With G0W0@r2SCAN, we obtain for CdSiP$_{2}$ (I-42d, No. 122) (structure from r2SCAN relaxation) a calculated electronic band gap of 2.17 eV. In experiments on CdSiP2 (I-42d), the band gap is 2.2 eV (chalcopyrite, 298 K). Calculations on rock salt YbTe with hybrid DFT (HSE06) yield a calculated electronic band gap of 1.38 eV. Experiment gives it a band gap of 1.8 eV (from the 4f states to the 5d bands, at an unstated temperature). With PBE0, we obtain for CoPS$_{3}$ (C2/m, No. 12) a calculated electronic band gap of 3.64 eV. Calculations on Ca4Al6WO16 (I-43m) with B3LYP yield a calculated electronic band gap of 5.80 eV. Calculations on YbVO4 (I41/amd) with MS2 yield a calculated electronic band gap of 0.70 eV. In the lab, YbVO4 (I41/amd) shows a band gap of 3.79 eV (optical absorption). With PBE+D3, we obtain for K$_{3}$NaSn$_{3}$Se$_{8}$ (P4/nbm, No. 125) a calculated electronic band gap of 1.41 eV. Measurements on K3NaSn3Se8 (tetragonal) find a band gap of 2.2 eV. With r2SCAN+rVV10, we obtain for Li$_{2}$SO$_{4}$·H$_{2}$O (P2$_{1}$, No. 4) a calculated electronic band gap of 6.49 eV. Calculations on Tl2Hg3Se4 (C2/c) with HSEsol yield a calculated electronic band gap of 1.71 eV. In experiments on it, the optical gap is 1.57 eV (at an unstated temperature). Calculations on KY(TeO$_{3}$)$_{2}$ (Pnma, No. 62) (structure from r2SCAN relaxation) with hybrid DFT (HSE06) yield a calculated electronic band gap of 4.23 eV. Calculations on Cs2AgBiCl6 double perovskite (Fm-3m) (on the r2SCAN+rVV10 structure) with LC-ωPBE yield a calculated electronic band gap of 7.44 eV. Experimentally, Cs2AgBiCl6 (Fm-3m) has a band gap of 2.77 eV (double perovskite). Calculations on α-CsCl (lattice parameters and atomic positions from r2SCAN+rVV10) with PBE0 yield a calculated electronic band gap of 7.40 eV. Experimentally, it has a band gap of 8.3 eV. Calculations on BaCuTeF (P4/nmm, No. 129) (structure from r2SCAN relaxation) with hybrid DFT (HSE06) yield a calculated electronic band gap of 1.92 eV. In experiments on it, the band gap is 2.3 eV (298 K, bulk sample).